CaMgBeSb$_{2}$ in P3m1, temperature: 300, grain: 50; Boltzmann equation in PET-MAD, on a structure that the potential relaxed and DFT didn't; mean lattice thermal conductivity at 300 K by the Boltzmann equation in a learned potential: 3.05 W/(m K); lattice thermal conductivity in its best direction at 300 K by the Boltzmann equation in a learned potential: 3.26 W/(m K); lattice thermal conductivity in its worst direction at 300 K by the Boltzmann equation in a learned potential: 2.63 W/(m K); ratio of the best direction's lattice thermal conductivity to the worst's at 300 K by the Boltzmann equation in a learned potential: 1.24; mean lattice thermal conductivity with one isotope of each element at 300 K by the Boltzmann equation in a learned potential: 3.07 W/(m K); mean width of the phonons, as a share of their frequency, at 300 K by the Boltzmann equation in a learned potential: 3.3 %
Na2TlLuO4 in P2/m, temperature: 300; Boltzmann equation in PET-MAD (on a structure that the potential relaxed and DFT didn't); mean lattice thermal conductivity at 300 K by the Boltzmann equation in a learned potential: 6.00 W/(m K); lattice thermal conductivity in its best direction at 300 K by the Boltzmann equation in a learned potential: 7.90 W/(m K); lattice thermal conductivity in its worst direction at 300 K by the Boltzmann equation in a learned potential: 3.40 W/(m K); ratio of the best direction's lattice thermal conductivity to the worst's at 300 K by the Boltzmann equation in a learned potential: 2.34; mean lattice thermal conductivity with one isotope of each element at 300 K by the Boltzmann equation in a learned potential: 6.00 W/(m K); mean width of the phonons, as a share of their frequency, at 300 K by the Boltzmann equation in a learned potential: 3.6 %
Ca$_{3}$Y$_{2}$Sn$_{3}$O$_{12}$ in Ia-3d, temperature: 300; Boltzmann equation in PET-MAD, on a structure that the potential relaxed and DFT didn't; mean lattice thermal conductivity at 300 K by the Boltzmann equation in a learned potential: 1.34 W/(m K); lattice thermal conductivity in its best direction at 300 K by the Boltzmann equation in a learned potential: 1.34 W/(m K); lattice thermal conductivity in its worst direction at 300 K by the Boltzmann equation in a learned potential: 1.34 W/(m K); ratio of the best direction's lattice thermal conductivity to the worst's at 300 K by the Boltzmann equation in a learned potential: 1.00; mean lattice thermal conductivity with one isotope of each element at 300 K by the Boltzmann equation in a learned potential: 1.34 W/(m K); mean width of the phonons, as a share of their frequency, at 300 K by the Boltzmann equation in a learned potential: 5.5 %
RaB$_{2}$S$_{4}$ in I4/m, temperature: 300; Boltzmann equation in PET-MAD, on a structure that the potential relaxed and DFT didn't; mean lattice thermal conductivity at 300 K by the Boltzmann equation in a learned potential: 3.75 W/(m K); lattice thermal conductivity in its best direction at 300 K by the Boltzmann equation in a learned potential: 9.54 W/(m K); lattice thermal conductivity in its worst direction at 300 K by the Boltzmann equation in a learned potential: 0.86 W/(m K); ratio of the best direction's lattice thermal conductivity to the worst's at 300 K by the Boltzmann equation in a learned potential: 11.08; mean lattice thermal conductivity with one isotope of each element at 300 K by the Boltzmann equation in a learned potential: 3.88 W/(m K); mean width of the phonons, as a share of their frequency, at 300 K by the Boltzmann equation in a learned potential: 5.0 %
LiLuO2 in Pnma, temperature: 300; Boltzmann equation in PET-MAD, on a structure that the potential relaxed and DFT didn't; mean lattice thermal conductivity at 300 K by the Boltzmann equation in a learned potential: 6.71 W/(m K); lattice thermal conductivity in its best direction at 300 K by the Boltzmann equation in a learned potential: 9.02 W/(m K); lattice thermal conductivity in its worst direction at 300 K by the Boltzmann equation in a learned potential: 5.42 W/(m K); ratio of the best direction's lattice thermal conductivity to the worst's at 300 K by the Boltzmann equation in a learned potential: 1.67; mean lattice thermal conductivity with one isotope of each element at 300 K by the Boltzmann equation in a learned potential: 6.73 W/(m K); mean width of the phonons, as a share of their frequency, at 300 K by the Boltzmann equation in a learned potential: 2.8 %
SrZnAsF in P4/nmm, temperature: 300; Boltzmann equation in PET-MAD, on a structure that the potential relaxed and DFT didn't; mean lattice thermal conductivity at 300 K by the Boltzmann equation in a learned potential: 3.99 W/(m K); lattice thermal conductivity in its best direction at 300 K by the Boltzmann equation in a learned potential: 4.67 W/(m K); lattice thermal conductivity in its worst direction at 300 K by the Boltzmann equation in a learned potential: 2.62 W/(m K); ratio of the best direction's lattice thermal conductivity to the worst's at 300 K by the Boltzmann equation in a learned potential: 1.78; mean lattice thermal conductivity with one isotope of each element at 300 K by the Boltzmann equation in a learned potential: 4.01 W/(m K); mean width of the phonons, as a share of their frequency, at 300 K by the Boltzmann equation in a learned potential: 2.5 %
Na2CdSnO4 in P2/m, temperature: 300; Boltzmann equation in PET-MAD (on a structure that the potential relaxed and DFT didn't); mean lattice thermal conductivity at 300 K by the Boltzmann equation in a learned potential: 4.80 W/(m K); lattice thermal conductivity in its best direction at 300 K by the Boltzmann equation in a learned potential: 6.70 W/(m K); lattice thermal conductivity in its worst direction at 300 K by the Boltzmann equation in a learned potential: 2.60 W/(m K); ratio of the best direction's lattice thermal conductivity to the worst's at 300 K by the Boltzmann equation in a learned potential: 2.55; mean lattice thermal conductivity with one isotope of each element at 300 K by the Boltzmann equation in a learned potential: 4.80 W/(m K); mean width of the phonons, as a share of their frequency, at 300 K by the Boltzmann equation in a learned potential: 3.3 %
HfSe2 in R-3m, temperature: 300; Boltzmann equation in PET-OMAD (on a structure that the potential relaxed and DFT didn't); mean lattice thermal conductivity at 300 K by the Boltzmann equation in a learned potential: 6.30 W/(m K); lattice thermal conductivity in its best direction at 300 K by the Boltzmann equation in a learned potential: 9.10 W/(m K); lattice thermal conductivity in its worst direction at 300 K by the Boltzmann equation in a learned potential: 0.80 W/(m K); ratio of the best direction's lattice thermal conductivity to the worst's at 300 K by the Boltzmann equation in a learned potential: 11.22; mean lattice thermal conductivity with one isotope of each element at 300 K by the Boltzmann equation in a learned potential: 6.40 W/(m K); mean width of the phonons, as a share of their frequency, at 300 K by the Boltzmann equation in a learned potential: 3.5 %
Rb$_{2}$Cu$_{2}$ZrSe$_{4}$ in C2/m, temperature: 300; Boltzmann equation in PET-MAD, on a structure that the potential relaxed and DFT didn't; mean lattice thermal conductivity at 300 K by the Boltzmann equation in a learned potential: 1.26 W/(m K); lattice thermal conductivity in its best direction at 300 K by the Boltzmann equation in a learned potential: 1.66 W/(m K); lattice thermal conductivity in its worst direction at 300 K by the Boltzmann equation in a learned potential: 0.78 W/(m K); ratio of the best direction's lattice thermal conductivity to the worst's at 300 K by the Boltzmann equation in a learned potential: 2.14; mean lattice thermal conductivity with one isotope of each element at 300 K by the Boltzmann equation in a learned potential: 1.26 W/(m K); mean width of the phonons, as a share of their frequency, at 300 K by the Boltzmann equation in a learned potential: 4.8 %
LuSF in P4/nmm, temperature: 300; Boltzmann equation in PET-MAD, on a structure that the potential relaxed and DFT didn't; mean lattice thermal conductivity at 300 K by the Boltzmann equation in a learned potential: 4.72 W/(m K); lattice thermal conductivity in its best direction at 300 K by the Boltzmann equation in a learned potential: 5.40 W/(m K); lattice thermal conductivity in its worst direction at 300 K by the Boltzmann equation in a learned potential: 3.35 W/(m K); ratio of the best direction's lattice thermal conductivity to the worst's at 300 K by the Boltzmann equation in a learned potential: 1.61; mean lattice thermal conductivity with one isotope of each element at 300 K by the Boltzmann equation in a learned potential: 4.72 W/(m K); mean width of the phonons, as a share of their frequency, at 300 K by the Boltzmann equation in a learned potential: 2.8 %
KZnGaP$_{2}$ in P3m1, temperature: 300; Boltzmann equation in PET-MAD, on a structure that the potential relaxed and DFT didn't; mean lattice thermal conductivity at 300 K by the Boltzmann equation in a learned potential: 4.94 W/(m K); lattice thermal conductivity in its best direction at 300 K by the Boltzmann equation in a learned potential: 6.42 W/(m K); lattice thermal conductivity in its worst direction at 300 K by the Boltzmann equation in a learned potential: 1.98 W/(m K); ratio of the best direction's lattice thermal conductivity to the worst's at 300 K by the Boltzmann equation in a learned potential: 3.25; mean lattice thermal conductivity with one isotope of each element at 300 K by the Boltzmann equation in a learned potential: 5.07 W/(m K); mean width of the phonons, as a share of their frequency, at 300 K by the Boltzmann equation in a learned potential: 2.7 %
ScGaSeS$_{2}$ in Pmn2$_{1}$, temperature: 300; Boltzmann equation in PET-OMAD (on a structure that the potential relaxed and DFT didn't); mean lattice thermal conductivity at 300 K by the Boltzmann equation in a learned potential: 5.60 W/(m K); lattice thermal conductivity in its worst direction at 300 K by the Boltzmann equation in a learned potential: 2.60 W/(m K); ratio of the best direction's lattice thermal conductivity to the worst's at 300 K by the Boltzmann equation in a learned potential: 3.45; mean lattice thermal conductivity with one isotope of each element at 300 K by the Boltzmann equation in a learned potential: 5.70 W/(m K); free path beyond which half of the heat is carried at 300 K by the Boltzmann equation in a learned potential: 35.0 nm
KRhO$_{2}$ in R-3m, temperature: 300, grain: 20; Boltzmann equation in PET-MAD, on a structure that the potential relaxed and DFT didn't; mean lattice thermal conductivity at 300 K by the Boltzmann equation in a learned potential: 35.91 W/(m K); lattice thermal conductivity in its best direction at 300 K by the Boltzmann equation in a learned potential: 47.07 W/(m K); lattice thermal conductivity in its worst direction at 300 K by the Boltzmann equation in a learned potential: 13.59 W/(m K); ratio of the best direction's lattice thermal conductivity to the worst's at 300 K by the Boltzmann equation in a learned potential: 3.46; mean lattice thermal conductivity with one isotope of each element at 300 K by the Boltzmann equation in a learned potential: 37.32 W/(m K); mean width of the phonons, as a share of their frequency, at 300 K by the Boltzmann equation in a learned potential: 0.5 %
ZnThN$_{2}$ in R-3m, temperature: 300; Boltzmann equation in PET-MAD, on a structure that the potential relaxed and DFT didn't; mean lattice thermal conductivity at 300 K by the Boltzmann equation in a learned potential: 15.05 W/(m K); lattice thermal conductivity in its best direction at 300 K by the Boltzmann equation in a learned potential: 15.09 W/(m K); lattice thermal conductivity in its worst direction at 300 K by the Boltzmann equation in a learned potential: 14.96 W/(m K); ratio of the best direction's lattice thermal conductivity to the worst's at 300 K by the Boltzmann equation in a learned potential: 1.01; mean lattice thermal conductivity with one isotope of each element at 300 K by the Boltzmann equation in a learned potential: 15.24 W/(m K); mean width of the phonons, as a share of their frequency, at 300 K by the Boltzmann equation in a learned potential: 1.8 %
SnSeS in P-3m1, temperature: 300; Boltzmann equation in PET-MAD, on a structure that the potential relaxed and DFT didn't; mean lattice thermal conductivity at 300 K by the Boltzmann equation in a learned potential: 7.12 W/(m K); lattice thermal conductivity in its best direction at 300 K by the Boltzmann equation in a learned potential: 10.62 W/(m K); mean lattice thermal conductivity with one isotope of each element at 300 K by the Boltzmann equation in a learned potential: 7.24 W/(m K); mean width of the phonons, as a share of their frequency, at 300 K by the Boltzmann equation in a learned potential: 2.3 %; share of the lattice thermal conductivity that is tunnelling between modes at 300 K by the Boltzmann equation in a learned potential: 2 %; share of the heat-carrying phonons' scattering that is by four-phonon collisions at 300 K by the Boltzmann equation in a learned potential: 5 %
delafossite CuCoO2 in R-3m, temperature: 300, grain: 20; Boltzmann equation in PET-MAD, on a structure that the potential relaxed and DFT didn't; mean lattice thermal conductivity at 300 K by the Boltzmann equation in a learned potential: 102.26 W/(m K); lattice thermal conductivity in its best direction at 300 K by the Boltzmann equation in a learned potential: 109.08 W/(m K); lattice thermal conductivity in its worst direction at 300 K by the Boltzmann equation in a learned potential: 98.84 W/(m K); ratio of the best direction's lattice thermal conductivity to the worst's at 300 K by the Boltzmann equation in a learned potential: 1.10; mean lattice thermal conductivity with one isotope of each element at 300 K by the Boltzmann equation in a learned potential: 105.04 W/(m K); mean width of the phonons, as a share of their frequency, at 300 K by the Boltzmann equation in a learned potential: 1.4 %
Cs$_{2}$CaSnO$_{4}$ in P2$_{1}$/m, temperature: 300; Boltzmann equation in PET-MAD, on a structure that the potential relaxed and DFT didn't; mean lattice thermal conductivity at 300 K by the Boltzmann equation in a learned potential: 1.10 W/(m K); lattice thermal conductivity in its best direction at 300 K by the Boltzmann equation in a learned potential: 1.21 W/(m K); lattice thermal conductivity in its worst direction at 300 K by the Boltzmann equation in a learned potential: 0.90 W/(m K); ratio of the best direction's lattice thermal conductivity to the worst's at 300 K by the Boltzmann equation in a learned potential: 1.34; mean lattice thermal conductivity with one isotope of each element at 300 K by the Boltzmann equation in a learned potential: 1.10 W/(m K); mean width of the phonons, as a share of their frequency, at 300 K by the Boltzmann equation in a learned potential: 4.6 %
Cu$_{2}$Th$_{3}$As$_{2}$O$_{4}$ in I4/mmm, temperature: 300; Boltzmann equation in PET-MAD, on a structure that the potential relaxed and DFT didn't; mean lattice thermal conductivity at 300 K by the Boltzmann equation in a learned potential: 3.45 W/(m K); lattice thermal conductivity in its best direction at 300 K by the Boltzmann equation in a learned potential: 4.60 W/(m K); lattice thermal conductivity in its worst direction at 300 K by the Boltzmann equation in a learned potential: 1.13 W/(m K); ratio of the best direction's lattice thermal conductivity to the worst's at 300 K by the Boltzmann equation in a learned potential: 4.05; mean lattice thermal conductivity with one isotope of each element at 300 K by the Boltzmann equation in a learned potential: 3.45 W/(m K); mean width of the phonons, as a share of their frequency, at 300 K by the Boltzmann equation in a learned potential: 3.4 %
orthorhombic FeTe$_{2}$, temperature: 300, grain: 50; Boltzmann equation in PET-MAD, on a structure that the potential relaxed and DFT didn't; mean lattice thermal conductivity at 300 K by the Boltzmann equation in a learned potential: 16.51 W/(m K); lattice thermal conductivity in its best direction at 300 K by the Boltzmann equation in a learned potential: 17.15 W/(m K); lattice thermal conductivity in its worst direction at 300 K by the Boltzmann equation in a learned potential: 16.05 W/(m K); ratio of the best direction's lattice thermal conductivity to the worst's at 300 K by the Boltzmann equation in a learned potential: 1.07; mean lattice thermal conductivity with one isotope of each element at 300 K by the Boltzmann equation in a learned potential: 17.61 W/(m K); mean width of the phonons, as a share of their frequency, at 300 K by the Boltzmann equation in a learned potential: 0.5 % [observed: thermal conductivity 3.36 W/(m K) (polycrystal, 300 K, measured total)]
AgInZrS4 in Imma, temperature: 300; Boltzmann equation in PET-MAD, on a structure that the potential relaxed and DFT didn't; mean lattice thermal conductivity at 300 K by the Boltzmann equation in a learned potential: 1.23 W/(m K); lattice thermal conductivity in its best direction at 300 K by the Boltzmann equation in a learned potential: 1.50 W/(m K); lattice thermal conductivity in its worst direction at 300 K by the Boltzmann equation in a learned potential: 0.94 W/(m K); ratio of the best direction's lattice thermal conductivity to the worst's at 300 K by the Boltzmann equation in a learned potential: 1.59; mean lattice thermal conductivity with one isotope of each element at 300 K by the Boltzmann equation in a learned potential: 1.23 W/(m K); mean width of the phonons, as a share of their frequency, at 300 K by the Boltzmann equation in a learned potential: 5.2 %
Bi$_{2}$SnTe$_{4}$ in R-3m, temperature: 300; Boltzmann equation in PET-MAD (on a structure that the potential relaxed and DFT didn't); mean lattice thermal conductivity at 300 K by the Boltzmann equation in a learned potential: 1.10 W/(m K); lattice thermal conductivity in its best direction at 300 K by the Boltzmann equation in a learned potential: 1.50 W/(m K); lattice thermal conductivity in its worst direction at 300 K by the Boltzmann equation in a learned potential: 0.50 W/(m K); ratio of the best direction's lattice thermal conductivity to the worst's at 300 K by the Boltzmann equation in a learned potential: 3.20; mean lattice thermal conductivity with one isotope of each element at 300 K by the Boltzmann equation in a learned potential: 1.10 W/(m K); mean width of the phonons, as a share of their frequency, at 300 K by the Boltzmann equation in a learned potential: 3.5 %
CuAlSi$_{2}$P$_{4}$ in Pmn2$_{1}$, temperature: 300; Boltzmann equation in PET-MAD, on a structure that the potential relaxed and DFT didn't; mean lattice thermal conductivity at 300 K by the Boltzmann equation in a learned potential: 20.02 W/(m K); lattice thermal conductivity in its best direction at 300 K by the Boltzmann equation in a learned potential: 20.93 W/(m K); lattice thermal conductivity in its worst direction at 300 K by the Boltzmann equation in a learned potential: 18.71 W/(m K); ratio of the best direction's lattice thermal conductivity to the worst's at 300 K by the Boltzmann equation in a learned potential: 1.12; mean lattice thermal conductivity with one isotope of each element at 300 K by the Boltzmann equation in a learned potential: 20.21 W/(m K); mean width of the phonons, as a share of their frequency, at 300 K by the Boltzmann equation in a learned potential: 0.7 %
HfRuTe in F-43m, temperature: 300; Boltzmann equation in PET-MAD, on a structure that the potential relaxed and DFT didn't; mean lattice thermal conductivity at 300 K by the Boltzmann equation in a learned potential: 11.26 W/(m K); lattice thermal conductivity in its best direction at 300 K by the Boltzmann equation in a learned potential: 11.26 W/(m K); lattice thermal conductivity in its worst direction at 300 K by the Boltzmann equation in a learned potential: 11.26 W/(m K); ratio of the best direction's lattice thermal conductivity to the worst's at 300 K by the Boltzmann equation in a learned potential: 1.00; mean lattice thermal conductivity with one isotope of each element at 300 K by the Boltzmann equation in a learned potential: 11.56 W/(m K); mean width of the phonons, as a share of their frequency, at 300 K by the Boltzmann equation in a learned potential: 0.8 %
ThNiPb in F-43m, temperature: 300; Boltzmann equation in PET-MAD (on a structure that the potential relaxed and DFT didn't); mean lattice thermal conductivity at 300 K by the Boltzmann equation in a learned potential: 6.60 W/(m K); lattice thermal conductivity in its best direction at 300 K by the Boltzmann equation in a learned potential: 6.60 W/(m K); lattice thermal conductivity in its worst direction at 300 K by the Boltzmann equation in a learned potential: 6.60 W/(m K); ratio of the best direction's lattice thermal conductivity to the worst's at 300 K by the Boltzmann equation in a learned potential: 1.00; mean lattice thermal conductivity with one isotope of each element at 300 K by the Boltzmann equation in a learned potential: 6.60 W/(m K); mean width of the phonons, as a share of their frequency, at 300 K by the Boltzmann equation in a learned potential: 1.7 %